Within HSE06+D3, Ag2GaAlSe4 [I-4] is found to have a formation energy per atom of -0.62 eV/atom. Within r2SCAN, Li2MgGeTe4 [I-42m] is found to have a formation energy per atom of -0.72 eV/atom. ScIn3S6 [I41/amd] was studied in r²SCAN+rVV10, where its formation energy per atom equals -1.11 eV/atom. Within r²SCAN+rVV10, ordered Sr0.5Ca0.5CO3 [Pmc21] is found to have a formation energy per atom of -2.49 eV/atom. Ba3Ca2Au3 [Cmcm] was studied in r2SCAN, where its formation energy per atom equals -0.63 eV/atom. Within r2SCAN, YCu [Pm-3m] is found to have a formation energy per atom of -0.22 eV/atom. Experimentally, YCu (Pm-3m) has a formation enthalpy of -39 kJ/mol. ZrNbNi6 [P-6m2] was studied in PBEsol, where its formation energy per atom equals -0.40 eV/atom. Within r2SCAN, half-Heusler YPdSb is found to have a formation energy per atom of -1.24 eV/atom. orthorhombic GeS was studied in rev-vdW-DF2, where its formation energy per atom equals -0.34 eV/atom. Experiment gives it a formation enthalpy of -69 kJ/mol, or -0.358 eV/atom (orthorhombic). TiCrB4 [P6/mmm] was studied in r2SCAN, where its formation energy per atom equals -0.72 eV/atom. Rh7WSe36Cl24 [P1] was studied in r²SCAN+rVV10, where its formation energy per atom equals -0.47 eV/atom. Within r²SCANh, ErBi17Sc6O36 [P1] (no spin) is found to have a formation energy per atom of -1.95 eV/atom. Within r2SCAN, Pd8Bi2Sb [C2/m] is found to have a formation energy per atom of -0.29 eV/atom. NiPt5 [Cmmm] was studied in r2SCAN, where its formation energy per atom equals -0.07 eV/atom. La4Sc4BO10 [C2/m] was studied in r2SCAN, where its formation energy per atom equals -3.24 eV/atom. Within B3LYP, Y4In3(BAs2O8)(AsO4)6 [I-42m] is found to have a formation energy per atom of -1.91 eV/atom. PrHf2F11 [Ibam] was studied in r2SCAN, where its formation energy per atom equals -4.21 eV/atom. Within r²SCAN+rVV10, Al2GeTe [I-42d] is found to have a formation energy per atom of -0.25 eV/atom. Sb3TeI4Cl3 [P3m1] was studied in vdW-DF3-opt2, where its formation energy per atom equals -0.52 eV/atom. Cs2SiP2 [Ibam] was studied in r2SCAN, where its formation energy per atom equals -0.62 eV/atom. Within r2SCAN, Mg3Ni2Si2 [Immm] is found to have a formation energy per atom of -0.16 eV/atom. Within r²SCAN+D4, ZrNb2Te6 [C2/m] (no spin) is found to have a formation energy per atom of -0.68 eV/atom. Within r2SCAN, O3-NaScO2 [R-3m] is found to have a formation energy per atom of -3.10 eV/atom. Sr3Ga5 [P63/mmc] was studied in r2SCAN, where its formation energy per atom equals -0.49 eV/atom. BaMg11Al [C2/m] was studied in r2SCAN, where its formation energy per atom equals -0.06 eV/atom. Y2InN [Cmcm] was studied in r2SCAN, where its formation energy per atom equals -1.22 eV/atom. Within r2SCAN, Sr2H3I [P-3m1] is found to have a formation energy per atom of -1.01 eV/atom. Pb7ZnTi8O24 [Pm] was studied in B3LYP, where its formation energy per atom equals -2.53 eV/atom. Mg2TiSn(SO4)6 [R3] was studied in r²SCANh, where its formation energy per atom equals -1.88 eV/atom. Hf6C5 [C2/m] was studied in r2SCAN, where its formation energy per atom equals -1.04 eV/atom. Tb2Ir5P2 [P4/mmm] was studied in r2SCAN, where its formation energy per atom equals -0.98 eV/atom. Within r²SCAN+rVV10, CuGaSnS4 [P4122] is found to have a formation energy per atom of -0.60 eV/atom.